* orthorhombic Rh2ZnB [Cmcm, No. 63], (110) surface plane, 5.6 Å film: HSE06 electron work function 4.2 eV
* rhombohedral Co2AgCu2 [R-3m, No. 166], magnesium at the silver position (MgAg), 1 in 7: PBEsol (remark: doubtful) total magnetic moment per cell 22.28 Bohr magnetons
* rhombohedral HfGe3Si2N8 [R3m, No. 160], neutral hafnium-on-germanium antisite defect (HfGe), 28-atom cell, from the pure elements: TPSS (remark: doubtful: it includes the strain energy of another functional's geometry) defect formation energy -2.6 eV
* orthorhombic Zr3InC [Cmcm, No. 63], gallium at the indium position (GaIn), 1 in 6: WC electronic DOS in a window of about ±0.4 eV centered on the Fermi energy 0.687 states/eV per atom
* monoclinic Ta4BiS7 [Cm, No. 8], middle pair: TM electronic DOS in a window of about ±0.4 eV centered on the Fermi energy 0.492 states/eV per atom
* orthorhombic ordered PbSn2Te0.5S0.5Se2 [Cmmm, No. 65]: r2SCAN (remark: doubtful: the cell and its end members may not have kept one structure) mixing energy relative to PbSn2SSe2 and PbSn2TeSe2 in the I4/mmm structure 12.40 meV per atom
* cubic SrAgBi [F-43m, No. 216]: r2SCAN V/N 31 Å3/atom [experiment: SrAgBi (P63/mmc): volume = 29.10 Å³/atom (diffraction)]
* tetragonal CrNi5 [P4/mmm, No. 123]: r2SCAN-L electronic DOS in a window of about ±0.2 eV centered on the Fermi energy 1.323 states/eV per atom, spin polarization ratio near the Fermi energy -45.30 %, largest single-site spin moment (m_max) 0.698 Bohr magnetons
* Nb3C2 [R-3c], (0001) surface, 15.0 Å film: HSE06 (remark: doubtful: it includes the strain energy of another functional's geometry) surface energy per unit area 3.5 J m⁻²
* trigonal NbW3MoC5 [P3m1, No. 156], neutral carbon vacancy (VC) (site 2 of 5), 40-atom cell, from the pure elements: PBEsol defect formation energy 2.5 eV
* B2 GdAl [Pm-3m], (110) surface, 7.6 Å film: r2SCAN+SOC electron work function 3.6 eV
* orthorhombic Mg2Ag2BiSb [Imma, No. 74]: OFR2 (remark: doubtful: it includes the strain energy of another functional's geometry) mixing energy relative to MgAgBi and MgAgSb in the P4/nmm structure 5.438 meV per atom